| Crystal | Symmetry | Theory | K_0 [GPa] | experimental value |
|---|---|---|---|---|
| cadmium tetrabromoaluminate (CdAl₂Br₈) | Pc | r²SCAN+rVV10 | 13 | - |
| Fe7Ti5O18 | P1 | r2SCAN | 195 | - |
| Mg-Pd compound MgPd₃ | Imm2 | r2SCAN | 142 | - |
| AgAlCd₂S₂Se₂ | Cm | r²SCAN+rVV10 | 53 | - |
| NbBe3 | R-3m | r2SCAN | 158 | - |
| Pt7Au | Fm-3m | r2SCAN | 256 | - |
| uranium dodecaboride (UB₁₂) | Fm-3m | r2SCAN | 234 | bulk modulus = 249 GPa |
| Zn3(AsO4)2 | P21/c | r2SCAN | 74 | - |
| manganese molybdenum selenide (Mn₃MoSe₆) | R-3 | r2SCAN | 53 | - |
| scandium aluminum germanide (ScAl₂Ge) | P4/mmm | r²SCAN+rVV10 | 89 | - |
| Sc-Zn-Ga compound Sc₂Zn₃Ga₃ | Pmmm | r2SCAN | 89 | - |
| Ca₂Ga₂S₃Se₂ | P-3m1 | r²SCAN+rVV10 | 39 | - |
| SeSn₃Te₂ | P-3m1 | r²SCAN+rVV10 | 50 | - |
| plutonium cobalt boride (PuCo₂B₂) | I4/mmm | PBEsol | 143 | - |
| vanadium antimonide (V₅Sb₄) | I4/m | PBEsol | 104 | - |
| calcium copper germanide (Ca₃Cu₄Ge₄) | Immm | r²SCAN+rVV10 | 78 | - |
| Ac₄GeTe₃ | Cmmm | r²SCAN+rVV10 | 55 | - |
| Zn2BeTe3 | Cc | r²SCAN+rVV10 | 55 | - |
| V2Ru | I4/mmm | r²SCAN+rVV10 | 259 | - |
| zirconium niobium carbide (ZrNb₅C₄) | C2/m | LDA | 246 | - |
| Al7VSi8O28 | P1 | r2SCAN | 142 | - |
| tin niobium sulfide (SnNbS₂) | P6₃/mmc | r²SCAN+rVV10 | 82 | - |
| La-Pt-Ga compound LaPt₃Ga₂ | P6/mmm | r2SCAN | 160 | - |
| Fe₄H₄Li₁₂NbO₃₂P₇ | P1 | r²SCAN+U | 74 | - |